First-principles data

| Crystal | Space group | System | Functional | Remark | top zone-centre optical mode [1/cm] | measured |
|---|---|---|---|---|---|---|
| zinc-blende beryllium monosulfide | - | - | PBEsol | without LO-TO splitting | 576 | - |
| halite (common salt) | - | in the AgCl lattice | CHGNet 0.3.0 (machine-learned potential) | without LO-TO splitting | 130 | NaCl (Fm-3m): highest zone-centre phonon = 164 cm⁻¹ (film, far-infrared transmission) |
| Zn$_3$K$_2$P$_2$Br$_2$ | Ima2 | - | PET-MAD-S 1.6 (machine-learned potential) | without LO-TO splitting | 448 | - |
| beta-YPS | - | - | PET-OMAD-S (machine-learned potential) | without LO-TO splitting | 1053 | - |
| chalcopyrite CGSe | I$\bar{4}$2d | (001) biaxial strain, ε = -0.8% | LDA | without LO-TO splitting | 256 | unstrained CuGaSe2 (chalcopyrite, I-42d): highest zone-centre phonon = 273 cm⁻¹ (single crystal, E mode, Raman) |
| ordered Cd$_{0.25}$Hg$_{0.25}$Zn$_{0.5}$S | Cm | - | PBE | without LO-TO splitting | 309 | - |
| ordered Sn$_{0.2}$Si$_{0.8}$C | P3m1 | - | PBEsol | without LO-TO splitting | 916 | - |
| GaTi$_3$O$_6$ | R3 | - | SevenNet-l3i5 (machine-learned potential) | without LO-TO splitting | 529 | - |
| Mg2HgZnS4 | Cm | - | MACE-MPA-0 (machine-learned potential) | without LO-TO splitting | 351 | - |
| ordered CuIn$_{0.5}$Ga$_{0.5}$O$_2$ | C2/m | under an applied pressure of 7.5 GPa | PBEsol | without LO-TO splitting | 720 | - |
| Cd$_2$AsCl | - | two-dimensional crystal | LDA | doubtful: the k-mesh, or the interpolation on it, may be too coarse; without LO-TO splitting | 219 | - |
| Bi$_3$Te$_2$Se | P$\bar{3}$m1 | - | PET-OMat-S+D3(BJ) (machine-learned potential) | without LO-TO splitting | 155 | - |
| YSiGeNbO$_8$ | I$\bar{4}$m2 | - | LDA | without LO-TO splitting | 1045 | - |
| Al3SbAs2 | P3m1 | -4.5% biaxial strain in the (0001) plane, other dimensions held | PBE | without LO-TO splitting | 397 | - |
| CdLi$_3$ | Fm$\bar{3}$m | - | MACE-MPA-0 (machine-learned potential) | without LO-TO splitting | 331 | - |
| ordered Ga$_{0.25}$Al$_{0.75}$As | P$\bar{4}$m2 | - | LDA | without LO-TO splitting | 395 | - |
| AlCuSiSe$_4$ | I$\bar{4}$ | (001) biaxial strain, ε = +1.5% | PET-OMat-S (machine-learned potential) | without LO-TO splitting | 396 | - |
| PbSe | - | sheet, -1% biaxial strain in its plane | GFN1-xTB (tight binding) | without LO-TO splitting | 199 | - |
| K5AgTe3 | P-62m | - | PET-OMat-S (machine-learned potential) | without LO-TO splitting | 135 | - |
| wurtzite gallium(III) antimonide | - | applied [1$\bar{1}$00]–[11$\bar{2}$0] shear of +2.25% | PET-MAD-S 1.6 (machine-learned potential) | without LO-TO splitting | 222 | unstrained GaSb (zinc blende, F-43m): highest zone-centre phonon = 225.6 cm⁻¹ (Raman scattering) |
| AlScYN$_3$ | Imm2 | - | MACE-MPA-0+D3(BJ) (machine-learned potential) | without LO-TO splitting | 608 | - |
| InScYN$_3$ | Imm2 | - | SevenNet-0 (machine-learned potential) | without LO-TO splitting | 515 | - |
| ordered Ge$_{2.5}$Si$_{0.5}$N$_4$ | R$\bar{3}$m | - | MACE-MPA-0 (machine-learned potential) | without LO-TO splitting | 804 | - |
| hcp elemental rhodium | P6$_3$/mmc | - | PET-OMAD-S (machine-learned potential) | without LO-TO splitting | 244 | - |
| WNbCN | Pmm2 | - | PBEsol | without LO-TO splitting | 670 | - |
| cubic niobium(III) nitride | - | - | RPBE | without LO-TO splitting | 361 | - |
| cubic indium monophosphide | F$\bar{4}$3m | -2.25% strain applied along the [110] axis | GFN1-xTB (tight binding) | without LO-TO splitting | 339 | unstrained InP (zinc blende (B3), F-43m): highest zone-centre phonon = 306.9 cm⁻¹ (confocal micro-Raman) |
| ordered Ga$_{0.5}$Al$_{0.5}$Sb | R3m | (0001) biaxial strain, ε = +1.2% | PBEsol | without LO-TO splitting | 313 | - |
| Zn$_5$Ag$_2$Mn$_3$ | P4/mmm | - | MACE-MPA-0 (machine-learned potential) | without LO-TO splitting | 230 | - |
| PbBrI | P3m1 | +1.6% biaxial (0001) strain at constant perpendicular cell length | rev-vdW-DF2 | without LO-TO splitting | 112 | - |
| VTaS$_5$ | I4mm | - | PET-MAD-S 1.6 (machine-learned potential) | without LO-TO splitting | 464 | - |
| Au$_5$FBr$_4$ | I4/mmm | - | SevenNet-0 (machine-learned potential) | doubtful: it relaxed to a cell whose proportions differ from the given one's by over 8%; without LO-TO splitting | 158 | - |